Computed values

* La2AsN (Imma, No. 74): DFT (PBEsol) average volume per atom 23.3 Å3/atom
* MnNi6Mg (P-6m2, No. 187): PET-OMat-S (machine-learned potential) ΔEf -0.09 eV/atom
* Mg4Sc6HfZr (I4/mmm, No. 139), -2% isotropic strain within the (001) plane: rev-vdW-DF2 calculated Eg 0.00 eV
* YSc2As3 (I4/mmm, No. 139): r2SCAN meta-GGA average volume per atom 22.1 Å3/atom
* PdCu4In (F-43m, No. 216): DFT-LDA mean density of states in a window of roughly ±0.2 eV centred on EF 0.319 states/eV per atom
* C2H4N2O2 (P21/c, No. 14): r2SCAN+D3(BJ) average volume per atom 8.7 Å3/atom [experimental value: volume 9.30 Å³/atom (diffraction)]
* Sn3Pt2S10 (P-3m1, No. 164): SevenNet-l3i5 (machine-learned potential) (remark: doubtful: it includes the strain energy of another functional's geometry) ΔEf -0.35 eV/atom
* rhombohedral BiAlO3 (R3c, No. 161), +1% isotropic strain within the (10-10) plane: GW (G0W0@HSE06) (remark: doubtful: the step to a band edge, which was taken from another method's bands, may not hold here) calculated Eg 4.35 eV
* Ca4HgPb2 (R-3m, No. 166): r2SCAN meta-GGA average volume per atom 32.1 Å3/atom
* Hf2SnSSe5 (P3m1), +1% biaxial strain in the (0001) plane: r2SCAN+D3(BJ) average volume per atom 25.4 Å3/atom
* Sr4Cr2C (I41/amd, No. 141): DFT (PBEsol) (remark: not the ground state) calculated Eg 0.00 eV
* RbKGeF6 (P312, No. 149): r2SCAN meta-GGA ΔEf -2.95 eV/atom
* Pt2AuAl (P4/mmm, No. 123): MS1 average volume per atom 14.9 Å3/atom
* BaLaNiSbO6 (Cm, No. 8), cell parameters taken from BaLaNiBiO6: HSE06 hybrid DFT calculated Eg 3.63 eV
* Cs3H2F (P-3m1): DFT (PBEsol) ΔEf -1.02 eV/atom
* TaW2S4Se2 (P3m1, No. 156), +2.25% isotropic strain within the (0001) plane: r2SCAN+D3(BJ) strain along the (0001) plane normal -0.612 %
* CuAlTe2 (I-42d), -2.25% uniaxial strain along [001]: B3LYP calculated smallest valence-to-conduction band gap at the same k-point 2.525 eV [experimental value: unstrained CuAlTe2 (I-42d): band gap 2.06 eV]
* Co4Ta2Si3Ge (Amm2, No. 38): DFT (PBEsol) mean density of states in a window of roughly ±0.2 eV centred on EF 0.503 states/eV per atom
* NaCaAs (F-43m, No. 216), cell parameters taken from NaCaP: PBEsol+D3 electron effective mass 0.73 m0
* C2N2O6S2 (C2/c), at 1.5 GPa: HISS electron effective mass 3.34 m0
* AgZrPd2 (P63/mmc, No. 194): r2SCAN meta-GGA ΔEf -0.44 eV/atom
* Mo2Ag3Co3 (Amm2, No. 38), +3% [010] uniaxial strain: EAM (force field) average volume per atom 15.1 Å3/atom
* molybdenum trioxide (Cmcm, No. 63), uniaxial ε_[010] = +1%, ε⊥ = 0: LAK calculated smallest valence-to-conduction band gap at the same k-point 1.386 eV [experimental value: MoO3 (orthorhombic alpha-MoO3, Pnma): smallest direct gap 3.2 eV (nanostructure, diffuse reflectance spectroscopy)]
* PbSrBiSbO6 (F-43m, No. 216): DFT (PBEsol) electron effective mass 0.32 m0